r2SCAN predicts that LaZn₂ (#74) (at a pressure of 6 GPa) has a volume of 19.8 Å³/atom. In the lab, LaZn2 (Imma) at ambient pressure shows a volume of 23.00 Å³/atom (diffraction).